DFT results

- Cd2PbP2 (P-4m2): PBE lowest Γ-point phonon frequency excluding acoustic modes (imaginary reported as negative) 43.42 cm^-1
- Li3AlGa2S3Se3 (Cm): r²SCAN+D3(BJ) crystallographic density D_x 4.170 g cm⁻³, mean nearest-neighbor separation 2.510 Å, lattice parameter a 6.237 Å, unit cell dimension b 10.80 Å, c-axis length 6.495 Å, cell angle beta (conventional cell) 108.7 degrees
- HfNb2WN2 (P4mm): LAK near-Fermi-level density of states (DOS, window half-width ≈ 0.2 eV) 0.721 states/eV per atom
- 4H-silver (P63/mmc): PET-OMAD-S (machine-learned potential) energy relative to the body-centred cubic (bcc) structure -30.72 meV atom⁻¹
- MnBiSbTe4, sheet, +1.2% biaxial strain in its plane: PBE effective mass of electrons 0.10 m_e
- NiZnTi2O6 (R3), -3% uniaxial strain along [1-100]: PBE+U net spin moment 0.2 μ_B/atom
- SrCaCd4Sb4 (P-3m1), +0.5% biaxial strain in the (0001) plane: PBEsol average volume per atom 29 Å³/atom
- ZrTaC2 (R-3m): PBEsol average volume per atom 12 Å³/atom
- InTeI, two-dimensional crystal: HSE06@PBE calculated direct band gap 2.739 eV
- RuNiPt2 (P4/mmm): PBEsol near-Fermi-level density of states (DOS, window half-width ≈ 0.2 eV) 1.425 states/eV per atom, ⟨v_F⟩ 2.536 10⁵ m/s, spin polarization P close to the Fermi level -20.09 %, max. atomic spin moment m_s 0.313 μ_B
- SnPb3S2Se2, two-dimensional crystal: PBE mean nearest-neighbor separation 2.739 Å, out-of-plane distance between the outermost atoms 2.841 Å, lattice parameter a 4.416 Å, unit cell dimension b 8.570 Å, ⟨d⟩ from the Pb site to its 3 NNs 2.889 Å
- H4MgCdO4, two-dimensional crystal: HSE06@PBE calculated E_gap 4.2 eV
- gadolinium tantalate (P2/c): PBEsol average volume per atom 12 Å³/atom; vs lab value: volume 12.61 Å³/atom (diffraction)
- Ta2Nb3N5 (P-6m2): SevenNet-l3i5 (machine-learned potential) lowest Γ-point phonon frequency excluding acoustic modes (imaginary reported as negative) 85.97 cm^-1
- wurtzite CdSe (P63mc): PBEsol (remark: without LO-TO splitting) highest optical phonon frequency at Γ 185 cm^-1
- SnMoO5 (P21/m), +0.8% biaxial strain in the (001) plane: LDA (remark: doubtful) orientationally averaged effective hole mass (harmonic average) 3.239 m_e
- VNbCSi (R3m): LDA (remark: doubtful: it includes the strain energy of another functional's geometry) ΔE_f -0.4 eV atom⁻¹
- Hf3NbS8 (P2/m): r²SCAN+D3(BJ) near-Fermi-level density of states (DOS, window half-width ≈ 0.4 eV) 0.235 states/eV per atom
- galena (lead sulfide): r2SCAN (remark: doubtful: it includes the strain energy of another functional's geometry) total energy with respect to the Cmcm structure -22.36 meV atom⁻¹
- Ba4OBr6 (P63mc): B3LYP calculated E_gap 5.8 eV
- ScBN2 (P-6m2), on the lattice of AlBN2: rev-vdW-DF2 mean nearest-neighbor separation 1.660 Å, ⟨d⟩ from the Sc site to its 3 NNs 1.660 Å
- Ta2Cu (P4/mmm): PW91 average volume per atom 18 Å³/atom
- SnSi2O6 (C2), +2% uniaxial strain along [001]: MACE-MPA-0 (machine-learned potential) average volume per atom 15 Å³/atom
- ThBi2 (P4/nmm), at 2 GPa: r2SCAN (remark: without LO-TO splitting) highest optical phonon frequency at Γ 117 cm^-1